When GaNbO4 (C2/m) is calculated with PET-MAD-S 1.6 (machine-learned potential), the V/N is 12 A^3/atom. In the lab, GaNbO4 (C2) shows a volume of 12.59 Å³/atom (diffraction).
We ran MS-PBEl on tetragonal Lu<sub>2</sub>RhNi intermetallic (P4/mmm) and found that its V/N is 18 A^3/atom.
When trigonal Al<sub>2</sub>NP (P3m1) (at 4.5 GPa) is calculated with MACE-MPA-0 (machine-learned potential), the V/N is 15 A^3/atom.
We ran mBEEF on trigonal In<sub>3</sub>AlAsSb<sub>3</sub> (P3m1) and found that its V/N is 32 A^3/atom.